Simulation summary

Ga2SnTe (I-42d) (-1.5% uniaxial strain along [100]) was studied in PET-OMat-S (machine-learned potential), where its energy relative to the unstrained cell equals 0.677 meV/atom and its uniaxial stress, positive in tension equals -0.470 GPa.

Cs2 F5 In1 (P4/mmm, tetragonal) was studied in DD-RSH-CAM, where its calculated smallest direct gap equals 11.15 eV.

Within HSE03, Co2 Cu3 Pt2 (C2/m, monoclinic) is found to have a calculated band gap of 0.0 eV.

C5H8N4O4 (Cc) (at 2 GPa) was studied in r2SCAN+D3(BJ), where its lattice constant b equals 4.779 Å, its lattice constant c equals 9.793 Å, its density equals 1.787 g/cm³, its mean distance to the nearest neighbour equals 1.115 Å, its shortest distance from N to its first shell of neighbours equals 1.009 Å and its longest distance from N to its first shell of neighbours equals 1.050 Å. In experiments on C5H8N4O4 (Cc), a = 16.047, b = 5.028, c = 10.388 Å (single crystal, 100 K, single-crystal X-ray diffraction, on the paper's own axes).